NdVGe3 (P63/mmc): calculated and measured properties

Lattice constant c. Calculations give 5.623 Å with DFT-PBE. In the lab it is 5.64 Å (polycrystal, powder X-ray diffraction).

Lattice constant a. Calculations give 6.27 Å with DFT-PBE. Experiment gives 6.215 Å (polycrystal, powder X-ray diffraction).